Calculated properties

Crystal  Space group  System  Method  Remark  Result  experiment
trigonal Hf$_3$Zr$_3$C$_4$N$_2$  P-3m1, trigonal  -  DFT (LDA)  -  near-Fermi-level density of states (DOS, window half-width ≈ 0.4 eV) 0.195 states/eV per atom  -
K2NiPbN6O12  Fm-3  -  DFT (PBEsol)  -  max. atomic spin moment m$_s$ 1.354 Bohr magnetons  -
Pb2Ti4O9ClF  Cm  -  SevenNet-0 (machine-learned potential)  -  volume 14 Å^3/atom  -
orthorhombic magnesium orthogermanate  Fddd, orthorhombic  -  rigid-ion Morse (force field)  without LO-TO splitting  highest phonon wavenumber at q = 0 (without LO–TO splitting) 931 cm-1  Mg2GeO4 (Fd-3m): highest zone-centre phonon 777 cm⁻¹ (powder, Raman)
Ni2Cu13  P-1  (010) surface, 10.7 Å film  DFT (r2SCAN)  -  work function 4.6 eV  -
eta-Ti$_3$N$_2$  -  -  PET-MAD-S 1.6 (machine-learned potential)  -  B$_0$ 196 GPa  -
Rh5CuAl4  P4/mmm  (110) surface, 6.3 Å film  DFT (PBEsol)  -  work function 4.9 eV  -
TiAlCl6  R-3  -  MACE-MPA-0 (machine-learned potential)  -  ΔH$_f$ -1.6 eV per atom  -
Y4S3O4  Amm2  -  TM  -  calculated energy band gap 2.3 eV  -
monoclinic SnGeS$_3$  P2$_1$/c, monoclinic  2D sheet, layer number N = 1  r2SCAN+rVV10  -  calculated energy band gap 2.2 eV  bulk SnGeS3 (P21/c): band gap 2.23 eV
tetragonal ScTiTaO$_6$  P4$_2$nm, tetragonal  -  DFT (r2SCAN)  -  calculated energy band gap 2.8 eV  -
tetragonal K2BaPtO4  I-4m2, #119  Bi_Pt center, site fraction 1/4  LAK  -  near-Fermi-level density of states (DOS, window half-width ≈ 0.4 eV) 0.791 states/eV per atom  -
monoclinic NiAu$_2$Sn$_4$  C2/m, monoclinic  (001)-oriented surface, 5.8 Å thick layer  r2SCAN+rVV10  -  work function 4.7 eV  -
CsVMo$_2$O$_8$  -  (10-10) surface slab, ~15 Å thick, outermost Mo replaced by W  hybrid DFT (HSE06)  -  calculated energy band gap 1.0 eV  -
tetragonal tetratantalum hafnium pentacarbide  I4/mmm, tetragonal  (001)-oriented surface, 11.2 Å thick layer  DFT (r2SCAN)  -  surface energy σ 1.7 J m-2  -
rhombohedral scandium(II) oxide  R-3m, rhombohedral  (11-20)-oriented surface, 13.1 Å thick layer  DFT (PBEsol)  -  surface energy σ 1.2 J m-2  -